Simulation summary

According to PBEsol, SnSi2 in P3m1 (+2.4% biaxial strain in the (0001) plane) has a volume of 25.4 Å³ per atom.
According to vdW-DF3-opt2, GeC$_{2}$N$_{4}$ in Pn-3m, #224 has a volume of 23.4 Å³ per atom.
At the AM05 level, NbW$_{3}$Si$_{8}$ in Pmmm, #47 shows a volume of 13.6 Å³ per atom.
At the r²SCAN level, strontium disulfide (SrS$_{2}$) in Immm, #71 shows a volume of 26.8 Å³ per atom.
According to optB88-vdW, RbSr2TlI6 in R3 has a volume of 48.4 Å³ per atom.
At the HSE06 level, Ti$_{4}$Ni$_{4}$In$_{2}$BiSb in I-4, #82 shows a volume of 17.3 Å³ per atom.
According to PBEsol, D022 VNi$_{3}$ (+1.6% uniaxial deformation along [001]) has a volume of 10.8 Å³ per atom. In experiments on unstrained VNi3 (I4/mmm), the volume is 11.14 Å³/atom (diffraction).
At the r²SCAN level, ScTiRu in P-62m, #189 shows a volume of 17.8 Å³ per atom.
At the PET-OMat-S (machine-learned potential) level, Ag2BiAsO6 in C2 (+2.4% uniaxial strain along [100]) shows a volume of 14.5 Å³ per atom.
According to r2SCAN+D3(BJ)-ATM, Y2ZnTiO6 in R-3 has a volume of 11.5 Å³ per atom.
According to LDA, GeSi2 in Imm2 has a volume of 20.2 Å³ per atom.
According to vdW-DF, LaIr$_{2}$Al$_{2}$B in P4/mmm, #123 has a volume of 17.7 Å³ per atom.
According to r²SCAN, YSc$_{2}$InN$_{4}$ in Pmm2, #25 has a volume of 12.6 Å³ per atom.
According to r²SCAN, ZrV$_{2}$N in P4/nmm, #129 has a volume of 13.0 Å³ per atom.
According to r²SCAN, PtGaGe in F-43m, #216 has a volume of 17.7 Å³ per atom.
According to MACE-MPA-0 (machine-learned potential), CdHg4Se5 in I-4 has a volume of 31.0 Å³ per atom.